Calculations on Rh2In3 (P-3m1) with DFT (r2SCAN) yield a formation energy from the elements of -0.46 eV atom⁻¹.
Calculations on Na2ThBr6 (P-31m) with SCAN (remark: doubtful: it includes the strain energy of another functional's geometry) yield a formation energy from the elements of -2.01 eV atom⁻¹.
With hybrid DFT (HSE06), we obtain for In2AlGa3P4Sb2 (Cm) a formation energy from the elements of -0.29 eV atom⁻¹.
Calculations on CsK2Nb3O9 (P3m1) with DFT (r2SCAN) yield a formation energy from the elements of -2.73 eV atom⁻¹.
Calculations on Y6AlGaSe4 (C2/m) with hybrid DFT (HSE06) yield a formation energy from the elements of -1.56 eV atom⁻¹.
With r²SCAN+D3(BJ), we obtain for In2GaAlAs4 (Pmm2) (remark: doubtful: it includes the strain energy of another functional's geometry) a formation energy from the elements of -0.42 eV atom⁻¹.
With DFT (PBEsol), we obtain for hexagonal La2O3 a formation energy from the elements of -3.49 eV atom⁻¹. Measurements on La2O3 (P-3m1) find a formation enthalpy of -1790 kJ/mol (298 K, thermochemical tables).
Calculations on Hf2WS3Te3 (P3m1) with r²SCAN+rVV10 yield a formation energy from the elements of -0.96 eV atom⁻¹.